Simulation summary

r2SCAN gives LiInP (P-3m1, trigonal) a volume of 20.9 Å³ per atom.
MACE-MPA-0 (machine-learned potential) predicts that Ta3CuZn2 (P4/mmm, tetragonal) has a volume of 15.6 Å³ per atom.
r²SCAN+D3(BJ) gives Bi4SOSe2Cl4 (Cm, monoclinic) (uniaxially strained by +1.5% along [001]) a volume of 27.3 Å³ per atom.
PBEsol predicts that WCo (Pmma, orthorhombic) has a volume of 12.7 Å³ per atom.
r2SCAN predicts that GeC (P-6m2, hexagonal) has a volume of 11.1 Å³ per atom.
HSE06 gives Au2InBS4 (I-4, tetragonal) a volume of 19.8 Å³ per atom.
HSE06 gives Sc6As2PSe3 (C2/m) a volume of 19.9 Å³ per atom.
r2SCAN predicts that Rb2AcBiS4 (P2/m, monoclinic) (under 4 GPa pressure) has a volume of 28.5 Å³ per atom.
SG4 predicts that Hf2AlSi2 (Immm, orthorhombic) (-1.6% isotropic strain within the (010) plane) has a volume of 16.2 Å³ per atom.
Stillinger-Weber (force field) predicts that 8H-ZnS (+1.6% isotropic strain within the (11-20) plane) has a volume of 20.1 Å³ per atom. Experimentally, unstrained ZnS (8-layer polytype, P63mc) has a volume of 19.71 Å³/atom (diffraction).
AM05 predicts that La2O3 (R-3c, rhombohedral) has a volume of 17.4 Å³ per atom. Experiment gives La2O3 (Ia-3) a volume of 18.62 Å³/atom (diffraction).
r²SCAN+D3(BJ) gives ZrNbAs2 (P63mc) a volume of 19.0 Å³ per atom.